## AuCl3 (P21/c)
vdW-DF2 results
mean atomic volume: 28.7 Å³/atom
experiment: volume = 26.81 Å³/atom (diffraction)

## cubic trihafnium tetranitride
SCAN results
unit-cell parameter a: 6.671 Å
experiment: a = 6.701 Å (powder X-ray diffraction)

## zircon erbium vanadate
DFT-PBE results
formation energy: -3.05 eV atom⁻¹

## GGG (Ia$\bar{3}$d), on the r2SCAN structure
CAM-B3LYP results
calculated bandgap energy: 8.34 eV
experiment: band gap = 5.7 eV (garnet, 298 K)

## B2 ZrRu (Pm$\bar{3}$m)
revTPSS results
formation energy: -0.64 eV atom⁻¹
experiment: formation enthalpy = -137 kJ/mol, or -0.712 eV/atom (calorimetry)

## calcium subnitride (R$\bar{3}$m)
DFT-r2SCAN results
c$_{33}$: 57.6 GPa
c$_{44}$: 3.3 GPa
c$_{66}$: 38.9 GPa

## defect chalcopyrite cadmium gallium sulfide (I$\bar{4}$)
vdW-DF-cx results
mean atomic volume: 22.2 Å³/atom
experiment: volume = 22.37 Å³/atom (diffraction)

## Ni2P (P-62m)
r2SCAN+D3 results
net magnetization: 0.00 μB/atom

## hexagonal InGaO3 (P63/mmc), on the r2SCAN structure
G0W0 from PBE results
calculated bandgap energy: 3.28 eV
experiment: InGaO3 (β-Ga2O3 type, C2/m): band gap = 3.3 eV (approximate)

## R-phase BFO
rev-vdW-DF2 results
mean atomic volume: 12.4 Å³/atom
experiment: volume = 12.48 Å³/atom (diffraction)

## ytterbium monotelluride (Fm$\bar{3}$m)
LAK results
TO phonon wavenumber at the Brillouin zone centre: 107 1/cm
experiment: zone-centre TO phonon = 98 cm⁻¹ (IR)

## Ba$_{3}$Bi$_{2}$TeO$_{9}$ (P$\bar{3}$c1)
MS2 results
unit-cell parameter a: 6.199 Å
c: 14.793 Å
experiment: a = 6.183, c = 14.864 Å (diffraction)

## aluminum oxide chloride (Pmmn)
DFT-PBEsol results
formation energy: -2.44 eV atom⁻¹
experiment: formation enthalpy = -794.8 kJ/mol (powder, 298 K, solution calorimetry)

## KV4O10 (Cmcm)
rVV10 results
mean atomic volume: 13.5 Å³/atom
experiment: volume = 13.26 Å³/atom (diffraction)

## rhombohedral sulphur (R$\bar{3}$)
revTPSS results
remark: it relaxed far from the starting structure
unit-cell parameter a: 11.070 Å
c: 6.201 Å
experiment: a = 10.818, c = 4.28 Å (rhombohedral, S6 rings, 298 K, X-ray diffraction)

## CsGdCdSe$_{3}$ (Cmcm)
DFT-PBE results
mean atomic volume: 33.4 Å³/atom
experiment: volume = 31.48 Å³/atom (153 K, diffraction)